First-principles data

When Ta2CoZn (P4/mmm, no. 123) is calculated with HSE06 hybrid DFT, the elastic Debye temperature θD is 313.7 K.
When CSe2 (carbon diselenide) (P4_2/mnm, no. 136) is calculated with GW (G₀W₀@HSE06), the calculated minimum vertical band gap is 4.536 eV.
We ran AM05 on CaYSe2 (P4/mmm, no. 123) and found that its density of states N(E) averaged over approximately EF ± 0.2 eV is 0.306 states/eV per atom, its Fermi velocity averaged over the Fermi surface is 7.816 10⁵ m/s and its ΔE (vs. R-3m phase) is 2.89 meV per atom.
We ran HSE06 hybrid DFT on MgCdS2 (P4/mmm, no. 123) (at a pressure of 3 GPa) and found that its calculated minimum vertical band gap is 2.630 eV.
When BaVSbO6 (P312, no. 149) is calculated with GGA-PBEsol, the calculated minimum vertical band gap is 1.589 eV.
We ran MACE-MPA-0 (machine-learned potential) on BaVMnP2 (F222, no. 22) (remark: not the ground state) and found that its formation energy is -0.80 eV per atom.
When Ti2PdNiSi4 (Pm) (-2.4% uniaxial strain along [010]) is calculated with PET-OMat-S (machine-learned potential), the average volume per atom is 13.8 Å3/atom.
We ran MGGAC on PbCN2 (lead carbodiimide) (P6_3/mmc, no. 194) and found that its calculated minimum vertical band gap is 2.368 eV.
We ran HSE06 hybrid DFT on CrMnAl (I4mm) and found that its density of states N(E) averaged over approximately EF ± 0.2 eV is 0.362 states/eV per atom and its Fermi velocity averaged over the Fermi surface is 4.481 10⁵ m/s.
We ran PET-MAD-S 1.6 (machine-learned potential) on Pb2CdSnSe4 (R3m, no. 160) (remark: without LO-TO splitting) and found that its highest optical phonon frequency at Γ is 164 cm^-1.
We ran vdW-DF-cx on SbCl5 (antimony(V) chloride) (P6_3/mmc, no. 194) (at a pressure of 1.5 GPa) and found that its electron effective mass is 0.39 m0.
We ran r2SCAN meta-GGA on L12 FePd3 (Pm-3m, no. 221) (uniaxial [110] strain of -1.6%) and found that its net magnetic moment μ is 1.11 μB/atom. Experimentally, unstrained FePd3 (Pm-3m) has a saturation moment per atom of 1.09 μB (experimental moment per formula unit).
When cubic perovskite silver tantalate (at the lattice parameters of KTaO3) is calculated with HSE06 hybrid DFT, the bulk modulus B0 is 206 GPa.
When Zr4Fe2Pt2SbAs3 (C2, no. 5) (-4.5% biaxial strain parallel to (100)) is calculated with r2SCAN meta-GGA, the lattice parameter a is 13.78 Å, the lattice parameter b is 5.820 Å, the c lattice constant is 5.837 Å, the ρ_calc is 9.472 g/cm³, the average distance from each atom to its closest neighbor is 2.533 Å and the minimum first-shell coordination distance d_min of As is 2.522 Å.
When TiAg (Fd-3m) is calculated with rev-vdW-DF2 (remark: doubtful: it includes the strain energy of another functional's geometry), the formation energy is 0.24 eV per atom. When TiAg (P4/nmm) is measured, the formation enthalpy is -3.199 kJ/mol, or -0.01658 eV/atom (powder, direct synthesis calorimetry).
We ran HSE06 hybrid DFT on 2H-YCuO2 (-2.4% biaxial strain parallel to (10-10)) and found that its calculated minimum vertical band gap is 4.018 eV.